Computed values

| compound | symmetry | system | functional | remark | result | experiment |
|---|---|---|---|---|---|---|
| BiRuFe₂O₆ | No. 146 | - | HSE03 | - | calculated E_gap 0.00 eV | - |
| SnSi₅Ge₆ | No. 25 | ε_[100] = -1%, uniaxial | AM05 | - | calculated smallest valence-to-conduction band gap at the same k-point 0.244 eV | - |
| Y2SrTiO6 | R32 | at 2 GPa | PBEsol | - | (V − V0)/V0 -2.002 % | - |
| Hf₆GaPb | No. 200 | in the unit cell of Ta₆GaPb | PBE | - | average nearest-neighbour interatomic distance 2.692 Å; average of the 14 shortest interatomic distances from the Hf site 3.075 Å | - |
| HfTaC₂ | No. 123 | under 20 GPa pressure | LDA | - | average volume per atom 10.7 Å³/atom | - |
| Hf₂Zr₂NbN₅ | No. 139 | +1% (110) biaxial strain | PET-OMat-S (machine-learned potential) | - | ΔE vs. the undeformed cell 4.165 meV per atom; half-trace of the in-plane stress tensor (compression negative) 5.522 GPa | - |
| TaCrSiC | No. 164 | under 15 GPa pressure | r2SCAN | - | calculated E_gap 0.00 eV | - |
| HfVTi2O8 | Cmmm | - | PBEsol | - | ΔEf -2.97 eV/atom | - |
| α-Ta2C | P-3m1 | at 5 GPa | PBE | - | lattice parameter a 3.104 Å; unit-cell parameter c 4.933 Å; mass per unit volume 15.08 g/cm3; average nearest-neighbour interatomic distance 2.186 Å; minimum distance from Ta to its nearest neighbors 2.186 Å; distance from Ta to its farthest first-shell neighbor 2.186 Å | Ta2C (P-3m1) at ambient pressure: density 15 g/cm³; Ta2C (hcp, P-3m1) at ambient pressure: a = 3.105, c = 4.944 Å |
| ordered SrZr₀.₅Ti₀.₅O₃ | No. 87 | - | WC | - | calculated smallest valence-to-conduction band gap at the same k-point 2.714 eV | - |
| boron nitride (BN) | No. 187 | - | LDA | - | Hill-averaged shear modulus GH 105.3 GPa; Hill Young's modulus EH 257.5 GPa; Hill-averaged Poisson ratio 0.223 | BN (cubic, F-43m): shear modulus 405 GPa (polycrystal, 298 K, binderless sintered, grain size 2-12 um), Poisson's ratio 0.121 (298 K, isotropic aggregate average from single-crystal elastic constants); BN (hexagonal, P63/mmc): Young's modulus 84 GPa (ceramic, hot-pressed, parallel direction) |
| Ge₃Si₂C₃ | No. 38 | - | MS2 | - | N(E) within ~0.2 eV of EF 0.245 states/eV per atom | - |
| lutetium orthotantalate (LuTaO₄) | No. 7 | - | PBEsol | doubtful: it includes the strain energy of another functional's geometry | ΔEf -3.37 eV/atom | - |
| PdNiSi₂ | No. 11 | +0.75% (001) biaxial strain | PBEsol | - | lattice parameter a 7.956 Å; b 3.427 Å; unit-cell parameter c 7.891 Å; mass per unit volume 6.861 g/cm3; average nearest-neighbour interatomic distance 2.341 Å; minimum distance from Si to its nearest neighbors 2.309 Å | - |
| barium metatitanate (BaTiO₃) | No. 20 | +2.4% (001) biaxial strain | rigid-ion Morse (force field) | doubtful | average volume per atom 13.8 Å³/atom | unstrained BaTiO3 (R3m): volume 12.84 Å³/atom (diffraction) |
| FeB | Pnma | - | PBE | - | N(E) within ~0.2 eV of EF 0.771 states/eV per atom; spin polarisation near the Fermi level -76.05 %; largest on-site spin moment 1.186 μB | ordered moment 1.1 μB (for Fe, 4 K, magnetisation) |
| lithium alanate (LiAlH₄) | No. 88 | +2% strain along [001], no Poisson relaxation | PBE+D3(BJ) | - | hole eff. mass (directional harmonic avg.) 4.479 m_e | - |
| In6Se7 | P21/m | - | r2SCAN | - | lattice parameter a 9.530 Å; b 4.096 Å; unit-cell parameter c 17.92 Å; mass per unit volume 6.005 g/cm3; average nearest-neighbour interatomic distance 2.727 Å; ∠(a, c) of the conventional cell 100.9 degrees | a = 9.433 Å (on the paper's own axes) |
| stannic selenide (SnSe₂) | - | sheet | PET-OMAD-S (machine-learned potential) | without LO-TO splitting | maximum zone-center phonon frequency (no LO-TO splitting) 256 cm⁻¹ | - |
| WC-type molybdenum monophosphide | - | - | PW91 | - | N(E) within ~0.2 eV of EF 0.406 states/eV per atom; mean Fermi speed 6.011 10⁵ m/s | - |
| L12 Pt3In | Pm-3m | - | PET-MAD-S 1.6 (machine-learned potential) | - | ΔEf -0.44 eV/atom | - |
| corundum-type diindium trioxide | No. 167 | - | r²SCAN+D3(BJ) | - | average volume per atom 12.7 Å³/atom | volume 12.61 Å³/atom (diffraction) |
| Sc₃GaP₄ | No. 8 | - | vdW-DF-cx | doubtful: it includes the strain energy of another functional's geometry | ΔEf -0.74 eV/atom | - |
| Tl₂TeCl₆ | No. 225 | ε_[001] = +2%, uniaxial | LDA | - | mass per unit volume 5.342 g/cm3; average nearest-neighbour interatomic distance 2.719 Å; minimum distance from Te to its nearest neighbors 2.514 Å; distance from Te to its farthest first-shell neighbor 2.526 Å; average Poisson strain -0.653 % | - |
| In3GaAl3P7 | R3m | - | PBEsol | - | ΔEf -0.36 eV/atom | - |
| simple cubic elemental antimony | - | - | PBE | - | mass per unit volume 6.685 g/cm3; average nearest-neighbour interatomic distance 3.116 Å; lattice parameter a 3.116 Å; minimum Sb–neighbor distance d_min 3.116 Å | a = 3.16 Å (diffraction); Sb (α, R-3m): density 6.68 g/cm³ |
| SrSnHf₂O₆ | No. 123 | - | PBEsol | doubtful | hole eff. mass (directional harmonic avg.) 1.491 m_e | - |
| YOBr | - | sheet, on the lattice of SbOBr | rev-vdW-DF2 | - | ionization potential (IP) 7.35 eV | - |
| rhombohedral BiAlO3 | R3c | -3% biaxial strain in the (0001) plane | CHGNet 0.3.0+D3(BJ) (machine-learned potential) | - | average volume per atom 10.6 Å³/atom | - |
| Zn3CdS2SeTe | Cm | +0.5% biaxial strain in the (001) plane | HSE06@PBE | - | calculated smallest valence-to-conduction band gap at the same k-point 1.262 eV | - |
| MoWO₅ | No. 63 | - | PBEsol | - | mass per unit volume 4.847 g/cm3; average nearest-neighbour interatomic distance 1.865 Å; lattice parameter a 7.394 Å; b 9.044 Å; unit-cell parameter c 7.373 Å | - |
| HfSiC2 | R3m | +1.12% shear strain between [11-20] and [1-100] | r2SCAN | - | average nearest-neighbour interatomic distance 1.963 Å; minimum distance from Hf to its nearest neighbors 2.093 Å; distance from Hf to its farthest first-shell neighbor 2.213 Å | - |